Calculated properties

## ordered Hf₀.₅Zr₀.₅O₂ (Pc, No. 7), defect pair of substitutional Al on the Hf site and a H interstitial defect, polar orthorhombic phase, Hf and Zr in alternate (001) planes, charge 0, C1 symmetry, local vibrational mode: the highest of 2, mainly a stretch of O-H
HSE06 at r2SCAN's lattice results
wave number within the harmonic approximation: 3579 1/cm

## organosilicate glass (SiCOH) with CH3/Si = 2/3 (Si₂₇C₁₈O₄₅H₅₄ model), reaction Si-O + H2 → Si-H + H-O of one molecule with one Si-O bond, at one 1.64 Å bond picked as typical, with the attacked Si bonded to 3 O and 1 C, and the leaving O to 2 Si at an angle of 134° to the bond
r2SCAN+rVV10 results
remark: this method missed its lab check on reaction energies; the glass is a bond-switching model
energy of reaction from the separated gas molecule and glass, negative when energetically favored: 1.17 eV

## the aqueous reaction HBr + InCl2(SbH2)(H2O) → InBrCl2(H2O) + SbH3, undissociated molecules at 1 mol/L in pure water, no explicit solvent
LC-ωPBE-D3(BJ)/SMD//B3LYP-D4 results
remark: checked against only a few measurements
Gibbs free energy of reaction at 25 °C: -33.9 kJ/mol

## SiF₂I₂* → SiF₂I* + I* on the Si-terminated NbSi₂(101̄2) surface
rev-vdW-DF2 results
remark: this method missed its lab check; the saddle is mainly another motion than the bond's breaking
activation barrier relative to the adsorbed reactant: 0.14 eV
E_a,app (from the gas-phase reactant): -0.41 eV

## Cu2O(100) with 5.6 bridging OH per nm² (a model of copper's native oxide), pyridine adsorbed, 1.43 nm² cell, gas at 10 Pa
transition-state theory on optB88-vdW//r2SCAN+rVV10 results
remark: not checked against measurements
log10(θ) at adsorption-desorption equilibrium for the intact molecule, 250 °C, reactions ignored: -5.4

## otherwise H-covered 4H-SiC(112̄0), reaction SiHCl(g) → SiHCl* (addition to dangling bonds; one Si atom bonds to the bare site) at a bare Si atom, a neighbouring C bears H, 1.07 nm² cell
HSE06-D3(BJ)//r2SCAN+rVV10 results
remark: not checked against measurements
reaction energy ΔE, separated reactants → product: -2.60 eV

## wurtzite GaN with Zr on 12.5% of the cation sites and compensating vacancies on 4.17% of the cation sites, stress-free, one quasi-random Ga40Zr6N48 cell
r2SCAN+rVV10 results
remark: not checked against measurements
c-axis longitudinal speed of sound under open-circuit conditions: 7.14 km/s

## F atom loss from gas-phase NbO₂F⁻ to give NbO₂⁻
ωB97M-V//ωB97X-D3(BJ) results
remark: not checked against measurements; spin-contaminated
D(0 K): 6.69 eV

## aqueous cleavage of the Si-H bond of Si(SiH3)(CH3)(OH)-H (a cluster model of silicon with carbon) by OH⁻, 3 further explicit waters, etchant at 1 mol/L, associative path
ωB97M-V/C-PCM//B3LYP-D4 results
remark: this method missed its lab check
relative Gibbs energy of the pre-reactive complex (25 °C, separated reactants as zero): -10.4 kJ/mol
activation free energy from the separated reactants to the first transition state (Si–O bond formation) at 25 °C: 41.7 kJ/mol
G(adduct intermediate) − G(separated reactants) at 25 °C: 22.1 kJ/mol
free-energy change at 25 °C on going from the separated reactants to the second transition state (in which Si–H breaks and 2 H transfers occur): 40.9 kJ/mol
relative Gibbs energy of the post-reaction complex (25 °C, separated reactants as zero): -87.2 kJ/mol

## diffusion of the As interstitial or interstitialcy along the Σ5 (310)[001] symmetric tilt grain boundary in diamond-cubic Si, charge 0
r2SCAN meta-GGA results
remark: not checked against measurements
migration energy barrier in the [001] direction: 0.87 eV
migration energy barrier in the [13̄0] direction: 0.74 eV
excess migration barrier over bulk for the easiest direction: 0.58 eV
migration barrier in the easiest direction minus the bulk's, plus the segregation energy: -0.96 eV

## TiN(111) with a complete O monolayer at the would-be N positions and 1/3 ML of H bound to O, Ti atom (bonded to 4 Cl, and to O of the surface) of intact adsorbed TiCl4, coverage 1.08 per nm²
PBEsol ΔSCF on r2SCAN+rVV10 geometries results
remark: its lab check passed, but had no case like this; an idealized termination; less sure for a transition metal in a compound
Ti 2p3/2 CLS relative to the substrate component: 1.25 eV

## AlH(N(CH₃)₂) on RuAl(100), Al termination
rev-vdW-DF2 results
d_min(Al_ads-Al_surf): 2.63 Å
smallest bond length between Al of the adsorbate and Ru of the surface: 3.00 Å
smallest bond length between N of the adsorbate and Al of the surface: 2.01 Å
smallest bond length between H of the adsorbate and Al of the surface: 1.76 Å
Al–N bond distance in the adsorbate: 2.02 Å
C–N bond distance in the adsorbate: 1.48 Å

## fluorite-type CoSi₂ (Fm3̄m, No. 225), substitutional Ir on the Co site
DFT (PBEsol) results
remark: not checked against measurements
formation energy relative to the unstrained crystal at -1.5% hydrostatic volume strain: 150 meV
formation energy relative to the unstrained crystal at +1.5% hydrostatic volume strain: -141 meV
change in defect formation energy at -2% biaxial strain in the (001) plane: 141 meV
change in defect formation energy at +2% biaxial strain in the (001) plane: -159 meV
strain-induced shift in formation energy, uniaxial stress along [100], ε = -1%: 22 meV
strain-induced shift in formation energy, uniaxial stress along [100], ε = +1%: -25 meV

## SiF* on Rh(211), 1.07 nm² cell
RPBE//rev-vdW-DF2 results
remark: the surface itself rearranges; at best metastable in rev-vdW-DF2; a forced packing, past saturation
Ē_f per adsorbate (θ = 13.1 nm⁻², zero of energy: HF(g), SiH₄(g), H₂(g)): -2.00 eV

## solid Zr(C4H9Se)2(C5H5)2 (C4H9Se has SMILES CC(C)(C)[Se-]), molecular crystal, space group P41212, 4 formula units per primitive cell
rev-vdW-DF2 results
remark: this method missed its lab check on differences between like compounds; probably too high, as the crystal has no thermal expansion or disorder
entropy of sublimation at 298 K and 1 bar: 240 J/(mol K)

## D019 Ni₃Sn, (11-20) top surface, current in that plane and perpendicular to [0001], single crystal with fully diffuse surfaces
r2SCAN + a Boltzmann size-effect model results
remark: not checked against measurements; its bulk resistivity comes from a calculation that missed its lab check
resistivity of a 5 nm wide square wire at 295 K: 66.3 μΩ cm
resistivity of a 10 nm wide square wire at 295 K: 41.4 μΩ cm
resistivity of a 20 nm wide square wire at 295 K: 28.8 μΩ cm

## TiN(001)/amorphous HfO₂/TiN(001) with an excess of 5.2 O atoms nm⁻², N atom (bonded to 6 Ti at 2.08 to 2.16 Å; 3.0 Å from the defect's centre; 2.2 Å into the electrode from the electrode's outer plane) at an N vacancy (4.3 Å into the electrode from the electrode's outer plane) in a stack
r2SCAN meta-GGA results
remark: one small model of the interface; the stack has a lower, rebuilt form; includes a wider rearrangement of the stack
q_Bader(N) in the ground state: -1.84 e

## C15 LuRh2 (Fd-3m), r2SCAN structure
r2SCAN + spin-orbit coupling results
average carrier speed at the Fermi level: 4.27 ×10⁵ m/s

## amorphous indium gallium oxide with In:Ga = 1:1
HISS results
remark: a learned potential made the glass; larger cells give narrower gaps
calculated E_g including tail states: 3.63 eV

## CH₃CCH₂ adsorbed on the Al/Ir-terminated IrAl(110) surface
r2SCAN+rVV10//rev-vdW-DF2 results
remark: the same calculation in rev-vdW-DF2 missed its lab check
reaction energy of formation from gaseous CH₄ and gaseous H₂: 2.50 eV

## the reaction Mo(NH2)(Cp)* → Mo(NH2)* + (Cp)* on Mo/N-terminated β-Mo2N(001)
rev-vdW-DF2 results
remark: DFT didn't follow the whole path
length of the breaking Mo-C bond in the transition state: 3.67 Å
abs(ν_imag) at the TS, rigid slab: 70 1/cm
net adsorbate charge at the transition state from Bader analysis: -0.81 e
E_ZPE(TS) − E_ZPE(IS): -0.07 eV

## amorphous InGaZnO_x (In/Ga/Zn molar ratio 4/2/3), In atom (neighbours O at 2.14, 2.16, 2.17, 2.21, 2.24 and 2.33 Å; nearest metal Zn at 3.15 Å; 2.84 Å from the defect) at interstitial H (charge 0; as H on metal; nearest metals Zn at 1.8 Å, Ga at 2.6 Å, Zn at 2.8 Å, In at 2.8 Å and In at 3.1 Å)
r2SCAN meta-GGA results
remark: a learned potential made the glass; the structure isn't a minimum in HSE06; this form is never the stable one in HSE06
s-orbital spin population in the atom's PAW sphere: -0.002 electrons
atomic p spin population (PAW sphere): -0.002 electrons
local d spin magnetization in the PAW sphere: 0.000 electrons

## Mo2IrB2 (Pnnm), axes c < a < b
r2SCAN meta-GGA results
lattice constant a: 7.354 Å
lattice constant b: 9.398 Å
c lattice constant: 3.239 Å
experiment: a = 7.356, b = 9.422, c = 3.231 Å (diffraction, on the paper's own axes)

## monoclinic ZrO₂, vacant O site, on the O site with 4 Zr neighbours at a mean 2.21 Å, net spin 1 μB at charge +1 and 0 μB at charge 0, in a metastable form at charge +1
HSE06 hybrid DFT results
remark: such barriers missed their lab check, and real ones can be far lower
classical electron capture barrier at charge +1 from the configuration coordinate diagram: 0.16 eV
E_b (Marcus), electron capture, q = +1: 0.14 eV